Q: What does r²SCAN+SOC give for orthorhombic Zn₂Ca₂Sr₃Ba₅ (Imm2, #44)?
A: The E_form is -0.05 eV/atom.

Task: estimate the HSE06+D3(BJ) result for monoclinic PdTa₂Se₆ (C2/m, #12).
Answer: density of states within about 0.4 eV of the Fermi energy 0.112 states/eV per atom

Task: estimate the DFT-r2SCAN result for a (110)-oriented surface of B2 ZnSc (14.0 Å film).
Answer: work function Φ 3.91 eV

Task: estimate the DFT-r2SCAN result for carbon substituting for boron (C_B) in a sheet of BSe (boron monoselenide) (1 in 32).
Answer: length of lattice vector a 3.245 Å, z_max − z_min of the atomic positions 3.587 Å, average distance from the dopant atom to the nearest neighboring atom 1.623 Å and relative variation of the area per atom 0.077 %

Task: estimate the DFT-r2SCAN result for a neutral carbon vacancy (V_C) in tetragonal Si₄CGe₃ (P-4m2, #115) (64-atom cell, from the pure elements).
Answer: E_f 0.37 eV

Q: What does DFT-HSE06 give for a neutral oxygen vacancy (V_O) (next to 1 Te) in tetragonal Rb₂TeO₄ (rubidium tellurate) (I4/mmm, #139) (35-atom cell, from the pure elements) (remark: doubtful: it includes the strain energy of another functional's geometry)?
A: The E_f is 1.22 eV.

Q: What does HSEsol give for a (11-20)-oriented surface of rhombohedral Sc₂SbS (R3m, #160) (5.6 Å film)?
A: The work function Φ is 3.82 eV.

Task: estimate the DFT-HSE06 result for trigonal ZnCd₃S₃Te (P3m1, #156).
Answer: calculated energy separation between the highest filled and lowest empty states 0.618 eV

Q: What does DFT (LDA) give for bismuth substituting for yttrium (Bi_Y) (12-fold site) in tetragonal YSi₃ (I4/mmm, #139) (1 in 8)?
A: The density of states within about 0.4 eV of the Fermi energy is 0.390 states/eV per atom.

Q: What does DFT-HSE06 give for neutral indium on the antimony site (In_Sb) (site 2 of 2) in tetragonal In₄AsSb₃ (I-42m, #121) (32-atom cell, from the pure elements) (remark: doubtful: it includes the strain energy of another functional's geometry)?
A: The E_f is 1.80 eV.

Task: estimate the DFT-HSE06 result for a (0001)-oriented surface of hexagonal Fe₃Mn (P6₃/mmc, #194) (7.8 Å film).
Answer: calculated Eg 0.00 eV

Task: estimate the optB88-vdW result for a film with its surfaces parallel to the (110) planes of RhMnTe (about 11 Å thick (on the ordered crystal's own axes)).
Answer: magnetization M 1.34 μ_B/atom

Task: estimate the DFT-PBEsol result for cubic Ti₃ScSr₄O₁₂ (Im-3m, #229).
Answer: density of states within about 0.4 eV of the Fermi energy 0.360 states/eV per atom

Task: estimate the DFT (LDA) result for a two-dimensional crystal of rhombohedral MgTe (magnesium telluride) (R-3m, #166) (3 layers).
Answer: electron affinity χ 3.54 eV

Task: estimate the DFT-r2SCAN result for a (100)-oriented surface of tetragonal NiRhFeMo (I-4m2, #119) (5.5 Å film).
Answer: density of states within about 0.2 eV of the Fermi energy 0.878 states/eV per atom, spin polarisation near the Fermi level -14.32 % and largest local spin magnetic moment μ_spin 3.185 μ_B

Q: What does EAM (force field) give for rhombohedral NiPtFe₂ (R-3m, #166) (remark: without LO-TO splitting)?
A: The maximum zone-center phonon frequency (no LO-TO splitting) is 279 cm-1.

Task: estimate the N12-SX result for the (001) surface of alpha-cristobalite SiO2 (P41212) (10.6 Å film).
Answer: calculated smallest valence-to-conduction band gap at the same k-point 5.678 eV
Experiment gives bulk SiO2 (P42/mnm) an optical gap of 8.75 eV (single crystal, 290 K, optical absorption threshold).

Q: What does DFT-HSE06 give for a (11-20)-oriented surface of rhombohedral InAg₃Au (R3m, #160) (7.4 Å film)?
A: The work function Φ is 4.18 eV.

Q: What does r²SCAN+rVV10 give for monoclinic MoW₂S₄Te₂ (Cm, #8)?
A: The calculated Eg is 0.93 eV.

Q: What does EAM (force field) give for a (110)-oriented surface of tetragonal PdPt₂ (I4/mmm, #139) (7.8 Å film)?
A: The surface formation energy is 2.09 J m-2.

Task: estimate the DFT-HSE06 result for germanium substituting for silicon (Ge_Si) in wurtz-stannite Cu₂MgSiS₄ (1 in 4).
Answer: calculated widest gap in the density of states around EF 2.699 eV and calculated energy separation between the highest filled and lowest empty states 2.699 eV
Measurements on undoped Cu2MgSiS4 (Pmn21) find a band gap of 3.2 eV (powder, UV/Vis/NIR diffuse reflectance).

Task: estimate the HISS+SOC result for the (10-10) surface of Ti2SnO6 (P-31m) (13.0 Å film).
Answer: calculated Eg 4.12 eV

Task: estimate the DFT-r2SCAN result for neutral arsenic on the indium site (As_In) (site 3 of 7) in rhombohedral In₇PAs₄Sb₂ (R3m, #160) (42-atom cell).
Answer: average outward relaxation of the first-neighbor shell around the defect -0.014 Å and maximum host-atom displacement Δr_max 0.084 Å

Q: What does DFT (LDA) give for arsenic substituting for titanium (As_Ti) in alpha-AuTi (1 in 16)?
A: The density of states within about 0.4 eV of the Fermi energy is 0.617 states/eV per atom.

Q: What does DFT-HSE06 give for a (11-20)-oriented surface of rhombohedral InPd₂Sr (R-3m, #166) (11.5 Å film)?
A: The calculated Eg is 0.00 eV.

Q: What does DFT-PBEsol give for cubic AlMnCrMo (F-43m, #216)?
A: The density of states within about 0.4 eV of the Fermi energy is 0.766 states/eV per atom, the spin polarisation near the Fermi level is -55.05 % and the largest local spin magnetic moment μ_spin is 1.298 μ_B.

Task: estimate the r²SCAN+SOC result for a (100)-oriented surface of tetragonal AlGa₂LaMg (I-4m2, #119) (8.6 Å film).
Answer: work function Φ 3.91 eV

Task: estimate the DFT-HSE06 result for a neutral antimony vacancy (V_Sb) in monoclinic Ga₄PAs₂Sb (Pm, #6) (32-atom cell).
Answer: calculated widest gap in the density of states around EF 0.301 eV and calculated energy separation between the highest filled and lowest empty states 0.000 eV

Q: What does DFT-HSE06 give for a (010)-oriented surface of orthorhombic CdSr₂O₃ (Immm, #71) (10.1 Å film)?
A: The calculated Eg is 3.09 eV.

Task: estimate the r²SCAN+D3(BJ) result for fluorine substituting for oxygen (F_O) (6-fold site) in monoclinic Cd₂CaCs₂O₄ (C2/m, #12) (1 in 12).
Answer: substitution energy E_sub -1.06 eV

Task: estimate the DFT-HSE06 result for Cu2HfP2 (P-3m1).
Answer: density of states within about 0.4 eV of the Fermi energy 0.086 states/eV per atom

Q: What does r²SCAN+rVV10 give for M-fergusonite lutetium niobate?
A: The calculated widest gap in the density of states around EF is 4.061 eV and the calculated energy separation between the highest filled and lowest empty states is 4.061 eV.